Computed values

Within DFT-r2SCAN, rock-salt manganous oxide [Fm-3m] is found to have a cell volume per atom of 10.8 A^3/atom. As measured, it has a volume of 10.98 Å³/atom (diffraction).
Within DFT-r2SCAN, ZnAlGeN3 [P61] is found to have a cell volume per atom of 11.1 A^3/atom.
Bi2Cu4Te3Se2 [R-3m] was studied in HSEsol, where its cell volume per atom equals 24.0 A^3/atom.
Within r2SCAN+rVV10, MoNSeO7 [P21] is found to have a cell volume per atom of 13.2 A^3/atom.
Within DFT-r2SCAN, LaTa2NbN6 [C2/m] is found to have a cell volume per atom of 13.2 A^3/atom.
Cr2GeO6 [P42/mnm] was studied in r2SCAN+U, where its cell volume per atom equals 9.4 A^3/atom.
Within DFT-r2SCAN, LiCu5Al6Te12 [C2] is found to have a cell volume per atom of 27.8 A^3/atom.
Within r2SCAN+rVV10, Sn3Sb2Te6 [R-3m] is found to have a cell volume per atom of 32.3 A^3/atom.
Within DFT-r2SCAN, AcRuO3 [Pm-3m] is found to have a cell volume per atom of 12.9 A^3/atom.
Al5Ta2V3O14N2 [P1] was studied in DFT-HSE06, where its cell volume per atom equals 9.7 A^3/atom.
Within rVV10, phosphorus(V) sulfide (P2S5) [C2] is found to have a cell volume per atom of 23.3 A^3/atom.
Within r2SCAN+rVV10, ZnAl2TaS6 [Cm] is found to have a cell volume per atom of 18.4 A^3/atom.
Within r2SCAN+U+rVV10, TiSnO2 [P21] is found to have a cell volume per atom of 16.4 A^3/atom.
Within DFT-r2SCAN, AuGa3O6 [P21/m] is found to have a cell volume per atom of 12.2 A^3/atom.
Within r2SCAN+U+rVV10, HoCoFeCl7 [P63mc] is found to have a cell volume per atom of 27.6 A^3/atom.
Within DFT-r2SCAN, CaAl5P3 [R3m] is found to have a cell volume per atom of 21.9 A^3/atom.